First-principles data

Within PBE+D3(BJ), lead(IV) sulfide (PbS2) (space group No. 137) (remark: doubtful) is found to have a lattice constant c of 9.289 Å.

InScO3 (space group No. 148) ((0001)-plane biaxial strain: -1%) was studied in PBEsol, where its computed E_g (direct) equals 3.135 eV.

Ta2Bi3N3O4 (space group No. 119) was studied in PBE, where its density of states within about 0.4 eV of the Fermi energy equals 0.192 states/eV per atom.

TiSnBa2O6 (space group No. 225) (under uniaxial strain of -3% in the [110] direction) was studied in PBE, where its computed bandgap equals 2.89 eV.

ordered Mg0.5Zn0.5H2O2 (space group No. 10) ((100)-plane biaxial strain: -1.2%) was studied in HSE06@PBE, where its computed bandgap equals 5.15 eV.

Within SevenNet-0 (machine-learned potential), ZrAl2PbO6 (space group No. 155) is found to have a lowest optical phonon frequency at Γ (imaginary shown as negative) of -218.8 1/cm.

A two-dimensional crystal of aluminum chloride (AlCl3) (biaxial strain ε_∥ = +3%) was studied in PBEsol, where its E(ε) − E(0) equals 11.04 meV atom⁻¹ and its avg. in-plane σ_2D (tension > 0) equals 1.454 N/m.

SnVTi2Se8 (space group No. 164) ((0001)-plane biaxial strain: -3.6%) was studied in r2SCAN, where its density of states within about 0.4 eV of the Fermi energy equals 0.329 states/eV per atom, its spin polarization near the Fermi level equals 34.80 % and its maximum spin magnetic moment on a single atom equals 1.291 μ_B.

Within optB86b-vdW, a two-dimensional crystal of FeMnP2Se6 is found to have a net magnetization of 0.75 μB/atom.

Within rigid-ion Morse (force field), GeTi3O8 (space group No. 160) ((0001)-plane biaxial strain: +1.2%) is found to have a volume per atom of 22.9 A^3/atom.

GaAsP2S6 (space group R3) was studied in vdW-DF-cx, where its m_e* equals 1.16 m_0.

Within PET-OMAD-S (machine-learned potential), ordered In0.25Ga0.25Al0.5P (space group No. 111) (-3.6% [001] uniaxial strain, lateral dimensions fixed) is found to have an E(ε) − E(0) of 9.601 meV atom⁻¹ and a uniaxial stress σ (positive in tension) of -4.042 GPa.

PbSiC2 (space group P3m1) was studied in PBEsol (remark: without LO-TO splitting), where its ω_max(Γ) equals 835 1/cm.

Within MACE-MPA-0 (machine-learned potential), NiPt2TiSi4 (space group No. 6) (under uniaxial strain of +2.25% in the [010] direction) is found to have an E(ε) − E(0) of 1.499 meV atom⁻¹ and a uniaxial stress σ (positive in tension) of 1.440 GPa.

ordered Cd0.25Zn0.75Se (space group No. 156) was studied in PBE (remark: without LO-TO splitting), where its ω_max(Γ) equals 223 1/cm.

ZrSc2BaO6 (space group No. 121) was studied in SevenNet-l3i5 (machine-learned potential), where its formation enthalpy equals -3.16 eV per atom.

Nb2TaN3 (space group No. 71) (at 2 GPa) was studied in r2SCAN, where its longest Ta bond length in the first coordination shell equals 2.197 Å and its volume change equals -0.651 %.

Within PET-MAD-S 1.6 (machine-learned potential), NbHfP2 (space group No. 164) (ordering with P-3m1 symmetry, 25% of pairs unlike) is found to have a Voigt–Reuss–Hill shear modulus of 82.77 GPa, a VRH Young's modulus of 210.7 GPa, a highest zone-center phonon frequency of the computed cell of 417.4 1/cm and a ΔE relative to the P-6m2 configuration of 8.125 meV atom⁻¹.

HS (space group No. 92) was studied in rev-vdW-DF2, where its bulk modulus B equals 11 GPa.

Al2Ga4P3As3 (space group No. 156) (under uniaxial strain of +1% in the [11-20] direction) was studied in LDA, where its m_e* equals 0.11 m_0.

Within MACE-MPA-0 (machine-learned potential), Nb2ScKO6 (space group No. 123) is found to have a lowest optical phonon frequency at Γ (imaginary shown as negative) of -273.0 1/cm.

Within HSE06@PBE, alpha-gallium nitride is found to have a computed bandgap of 2.93 eV. Experimentally, it has a band gap of 3.42 eV (direct).

Within RPBE, hexagonal close-packed magnesium is found to have a volume per atom of 23.6 A^3/atom. Measurements on Mg (P63/mmc) find a volume of 23.79 Å³/atom (diffraction).

ordered GeS0.125Se0.875 (space group No. 8) ((001)-plane biaxial strain: +1.6%) was studied in LDA, where its m_e* equals 0.26 m_0.

Within HSE06, SnVS4 (space group No. 156) ((0001)-plane biaxial strain: -2.25%) is found to have a maximum spin magnetic moment on a single atom of 1.335 μ_B.

Within LDA, a sheet of GaAs (remark: doubtful: the gap is so narrow that the bands may be crossed or inverted) is found to have a computed E_g (direct) of 1.029 eV.

Within PBE, MgZnO2 (space group P-4m2) (-2% biaxial strain in the (001) plane) is found to have a computed E_g (direct) of 1.885 eV. In the lab, MgZnO2 (alloy, P63mc) shows a band gap of 4.5 eV (film).

VFe2Al (space group Fm-3m) (+1% biaxial strain in the (110) plane) was studied in WC, where its lowest optical phonon frequency at Γ (imaginary shown as negative) equals 216.6 1/cm.

Au7GeSi (space group No. 156) was studied in PBE, where its density equals 15.18 g/cc, its average nearest-neighbor distance equals 2.706 Å, its lattice parameter a equals 4.712 Å, its lattice constant c equals 8.418 Å and its mean distance d_avg of the 14 nearest atoms from the Au site equals 3.084 Å.

NbFeSe4 (space group No. 187) ((0001)-plane biaxial strain: -2.4%) was studied in rev-vdW-DF2, where its density of states within about 0.2 eV of the Fermi energy equals 0.725 states/eV per atom, its spin polarization near the Fermi level equals -8.39 %, its maximum spin magnetic moment on a single atom equals 1.587 μ_B, its E(ε) − E(0) equals 13.38 meV atom⁻¹ and its ⟨σ_∥⟩ (tension positive) equals -4.277 GPa.

Within revPBE+SOC, ordered Ga0.5Al0.5As (space group No. 156) is found to have a m_e* of 0.09 m_0.

Within PET-OMat-S (machine-learned potential), YCu2Ge2 (space group I4/mmm) is found to have a volume per atom of 17.0 A^3/atom.